Calculated properties

## W3AlC2 (tungsten aluminum carbide) (P63/mmc), -0.8% uniaxial strain along [0001]
PET-OMAD-S (machine-learned potential) results
volume per atom: 12.2 A^3/atom

## 4H-zinc(II) sulfide, +1.2% biaxial strain in the (0001) plane
Stillinger-Weber (force field) results
volume per atom: 20.0 A^3/atom
experiment: unstrained ZnS (4-layer polytype, P63mc): volume 19.81 Å³/atom (diffraction)

## ordered Sn0.5Ge0.5 (P63/mmc)
DFT-PBEsol results
remark: doubtful: it relaxed to a cell whose proportions differ from the given one's by over 8%
volume per atom: 24.8 A^3/atom

## Zr2MoN3 (zirconium molybdenum nitride) (Immm)
DFT (LDA) results
volume per atom: 10.9 A^3/atom

## NaMnW2O8 (P2/c)
PBE+U results
volume per atom: 12.4 A^3/atom

## Al3Ga3P2As4 (Cm)
DFT-PBEsol results
volume per atom: 21.9 A^3/atom

## ordered Hf0.5Zr0.5O2 (P-4m2), +1% uniaxial strain along [001]
DFT-PBEsol results
volume per atom: 11.1 A^3/atom

## ordered InSe0.5S0.5 (P-6m2), +0.75% biaxial strain in the (0001) plane
PET-OMat-S+D3(BJ) (machine-learned potential) results
volume per atom: 28.1 A^3/atom